Calculated properties

With r2SCAN+D3(BJ)+SOC, we obtain for LaAu2AgGa2 (P-3m1) a formation energy of -0.6 eV/atom.

Calculations on LaY2ZrO (P4/mmm) with DFT-LDA yield a density of states within about 0.2 eV of the Fermi level of 0.928 states/eV per atom.

With r2SCAN meta-GGA, we obtain for Y2AsTe (R-3m) (in the unit cell of Y2PTe) a mean distance to the nearest neighbour of 2.901 Å and a mean distance from the As site to its 6 nearest neighbours of 2.835 Å.

Calculations on ZnTiO3 (P-1) (+2% biaxial strain in the (001) plane, other dimensions held) with DFT (PBEsol) yield an energy relative to the unstrained cell of 6.361 meV/atom and a mean in-plane stress, positive in tension of 3.536 GPa.

With HSEsol, we obtain for Sr2AgAuCo2Si4 (C222) a volume of 18 Å³/atom.

Calculations on YInP2O8 (I-4m2) with r2SCAN meta-GGA yield a bulk modulus of 153 GPa.

With AM05, we obtain for ordered Cd0.5Zn0.5S0.5Se0.5 (P-4m2) a volume of 24 Å³/atom.

Calculations on Sr6S5 (C2/m) with DFT (PBEsol) (remark: without LO-TO splitting) yield a highest zone-center phonon frequency of 229 cm-1.

Calculations on YFe2Ga2C (P4/mmm) (-3% biaxial strain in the (001) plane) with optB88-vdW yield a volume of 13 Å³/atom.

Calculations on CdMg4S4Se (I-4m2) (-4.5% biaxial strain in the (110) plane) with r2SCAN+D4 yield a volume of 23 Å³/atom.

Calculations on La2OSeF2 (R-3m) with GW (G0W0@r2SCAN) (remark: doubtful: the step to a band edge, which was taken from another method's bands, may not hold here) yield a calculated band gap of 4.9 eV.

Calculations on MgLuNO (P4/mmm) with r2SCAN meta-GGA yield a calculated smallest direct gap of 1.324 eV.

With MACE-MPA-0+D3(BJ) (machine-learned potential), we obtain for Zr2TiS3H3I3 (Cm) a shear modulus (Hill average) of 24.29 GPa, a Young's modulus (Hill average) of 61.76 GPa and a Poisson's ratio (Hill average) of 0.272.

With optB88-vdW, we obtain for ordered K0.25Rb0.75AgSe (I4mm) a calculated band gap of 0.4 eV.

Calculations on NbAs (I4_1md) (sheared by +3.6% between the [100] and [001] axes) with DFT (PBEsol) yield a lowest optical phonon at the zone centre (negative if imaginary) of 149.5 cm⁻¹.

Calculations on SrAg2S2 (I4_1/amd) with DFT (PBEsol) yield a hole mass (harmonic mean over directions) of 0.407 m_e, a shear modulus (Hill average) of 17.31 GPa, a Young's modulus (Hill average) of 45.95 GPa, an elastic constant C11 of 70.83 GPa and an elastic constant C12 of 14.64 GPa.

Calculations on Mg2Pt (C2/c) with DFT-LDA yield a formation energy of -0.6 eV/atom. Experiment gives Mg2Pt (I4/mcm) a formation enthalpy of -195.6 kJ/mol (powder, 298 K, solution calorimetry in tin).

With r2SCAN-L, we obtain for Y6In2GaP3 (C2/m) a volume of 26 Å³/atom.

With r2SCAN meta-GGA, we obtain for HfPbO4 (P-42_1m) (in the unit cell of HfSnO4) a calculated band gap of 2.2 eV.

Calculations on PbGeTe4 (I422) with AM05 yield a volume of 31 Å³/atom.

Calculations on pyrite-type RuTe2 (under 1 GPa) with r2SCAN meta-GGA yield a shear modulus (Hill average) of 87.00 GPa, a Young's modulus (Hill average) of 212.0 GPa, an elastic constant C11 of 273.6 GPa, an elastic constant C12 of 51.58 GPa and an elastic constant C44 of 73.87 GPa.

With DFT (PBEsol), we obtain for LuAu4In (Cmmm) a formation energy of -0.5 eV/atom.

Calculations on Ti4CuGaC2 (P-6m2) with r2SCAN meta-GGA yield a lattice constant a of 3.040 Å, a lattice constant c of 13.25 Å, a density of 5.461 g/cm³ and a mean distance to the nearest neighbour of 2.271 Å.

Calculations on Cd5HgTe6 (P3m1) with HSE06 hybrid DFT (remark: doubtful: it includes the strain energy of another functional's geometry) yield a formation energy of -0.5 eV/atom.

Calculations on HfSi5C6 (R3) (-3% isotropic strain within the (0001) plane) with r2SCAN meta-GGA yield a lowest optical phonon at the zone centre (negative if imaginary) of 139.0 cm⁻¹, a mean electronic relative permittivity of 7.879, a long-wavelength refractive index (mean over directions) of 2.807 and a birefringence (extraordinary less ordinary index) of 0.083.

Calculations on Fe3Co4Ga (P4/mmm) with HISS yield a net magnetic moment of 1.9 μB/atom.

Calculations on RhAl3S6 (R-3) (ε_[0001] = -0.8%, uniaxial) with DFT (PBEsol) (remark: doubtful) yield a mean electronic relative permittivity of 11.40 and a long-wavelength refractive index (mean over directions) of 3.377.

With r2SCAN meta-GGA, we obtain for wurtzite GaN (P6_3mc) (ε_[11-20] = -1.2%, uniaxial) a mean transverse strain of 0.297 %.

Calculations on PbHg3Se2Te2 (Cm) with DFT (PBEsol) yield a density of 8.020 g/cm³, a mean distance to the nearest neighbour of 2.707 Å, a lattice constant a of 16.55 Å, a lattice constant b of 4.416 Å, a lattice constant c of 7.866 Å and a β of the conventional cell of 118.3 °.

With DFT-LDA, we obtain for Cs2CdCl3I (I4mm) a bulk modulus of 22 GPa.

With MACE-MPA-0 (machine-learned potential), we obtain for PbH2CdO2Cl2 (P3m1) (remark: without LO-TO splitting) a highest zone-center phonon frequency of 3618 cm-1.

Calculations on SrPbSe2 (P4/mmm) with DFT (PBEsol) yield a formation energy of -1.3 eV/atom.